DFT results

Q: What does r2SCAN+rVV10 give for LiCuS (space group P63/mmc)?
A: The mean atomic volume is 14.5 Å³ per atom.

Q: What does r2SCAN+rVV10 give for Cu₃CsI₄ (space group P2)?
A: The mean atomic volume is 34.8 Å³ per atom.

Q: What does DFT-r2SCAN give for Fe2O3 (space group C2)?
A: The mean atomic volume is 10.7 Å³ per atom.
When Fe2O3 (R-3c) is measured, the volume is 10.06 Å³/atom (diffraction).

Task: estimate the r2SCAN+U+rVV10 result for Ti₂CsICl₄ (space group C2/m).
Answer: mean atomic volume 30.2 Å³ per atom

Q: What does r2SCAN+U give for FeBe₂LiO₄ (space group I2₁2₁2₁)?
A: The mean atomic volume is 9.0 Å³ per atom.

Q: What does DFT-PBE give for Heusler SnCuRh₂ (space group Fm3̄m)?
A: The mean atomic volume is 15.0 Å³ per atom.
As measured, SnCuRh2 (Fm-3m) has a volume of 14.51 Å³/atom (diffraction).

Task: estimate the DFT-r2SCAN result for ordered Mg₀.₅Cd₀.₅Pd (space group P4/mmm) (no spin).
Answer: mean atomic volume 16.3 Å³ per atom

Task: estimate the r2SCAN+rVV10 result for AlNaTe₂ (space group I4/mcm).
Answer: mean atomic volume 28.7 Å³ per atom

Task: estimate the r2SCAN+rVV10 result for InRbS₂ (space group I4̄2d).
Answer: mean atomic volume 29.4 Å³ per atom
Experiment gives InRbS2 (C2/c) a volume of 29.33 Å³/atom (diffraction).

Task: estimate the DFT-PBE result for Na₂B₃F₁₁ (space group C2).
Answer: mean atomic volume 19.2 Å³ per atom

Q: What does DFT-r2SCAN give for Ga₅NiNp (space group P4/mmm)?
A: The mean atomic volume is 17.3 Å³ per atom.

Q: What does DFT-HSE06 give for MgLi₂S₂ (space group P3̄m1)?
A: The mean atomic volume is 16.0 Å³ per atom.

Q: What does DFT-PBE give for RbOs2O6 (space group Fd-3m)?
A: The mean atomic volume is 14.8 Å³ per atom.
In the lab, RbOs2O6 (Fd-3m) shows a volume of 14.34 Å³/atom (2 K, diffraction).

Q: What does r2SCAN+U give for Mn₅NiAc₆O₁₈ (space group P3̄)?
A: The mean atomic volume is 12.5 Å³ per atom.

Task: estimate the DFT-r2SCAN result for Sn₃CuY₄ (space group I4̄2m).
Answer: mean atomic volume 25.7 Å³ per atom

Task: estimate the r2SCAN+rVV10 result for Cs2TeSe (space group Imm2).
Answer: mean atomic volume 52.4 Å³ per atom

Task: estimate the DFT-r2SCAN result for Cs2Cu3O4 (space group R-3m).
Answer: mean atomic volume 18.3 Å³ per atom

Q: What does r2SCANh give for FeF₄ (iron tetrafluoride) (space group P2₁/c)?
A: The mean atomic volume is 12.5 Å³ per atom.

Task: estimate the r2SCAN+D4 result for SbPO₃F₂ (space group P1).
Answer: mean atomic volume 14.8 Å³ per atom

Q: What does DFT-PBE give for LiPdGaF6 (space group P-31c)?
A: The mean atomic volume is 12.0 Å³ per atom.

Q: What does DFT-r2SCAN give for Be₂SO₄F₂ (space group I4̄2d)?
A: The mean atomic volume is 11.8 Å³ per atom.

Task: estimate the DFT-PBE result for CrB-type yttrium monosilicide (space group Cmcm).
Answer: mean atomic volume 21.7 Å³ per atom

Task: estimate the DFT-HSE06 result for Tl₄CsF₅ (space group I4̄).
Answer: mean atomic volume 25.0 Å³ per atom

Task: estimate the r2SCAN+rVV10 result for ordered FeSe₀.₅S₀.₅ (space group P4mm).
Answer: mean atomic volume 19.6 Å³ per atom

Q: What does DFT-r2SCAN give for AgEuP (space group P6₃/mmc)?
A: The mean atomic volume is 22.1 Å³ per atom.
When it is measured, the volume is 22.46 Å³/atom (diffraction).

Q: What does DFT-PBE give for Mn₃Si₂O₉H₄ (space group P31m)?
A: The mean atomic volume is 10.9 Å³ per atom.

Q: What does r2SCAN+rVV10 give for Mn₂PCl (space group P4mm)?
A: The mean atomic volume is 20.2 Å³ per atom.

Q: What does DFT-PBE give for Co₆MgP₄ (space group P6̄m2)?
A: The mean atomic volume is 11.4 Å³ per atom.
In experiments on Co6MgP4 (P-6m2), the volume is 11.62 Å³/atom (diffraction).

Task: estimate the r2SCAN+U result for Mg3Mn4O8 (space group R-3m).
Answer: mean atomic volume 10.6 Å³ per atom

Q: What does DFT-r2SCAN give for Ti9N (space group P-31m)?
A: The mean atomic volume is 15.9 Å³ per atom.

Q: What does r2SCAN+rVV10 give for NiTa₄P (space group P4/nbm) (no spin)?
A: The mean atomic volume is 15.3 Å³ per atom.

Task: estimate the r2SCAN+rVV10 result for Sb₄As₂Te₃ (space group P3̄m1).
Answer: mean atomic volume 28.8 Å³ per atom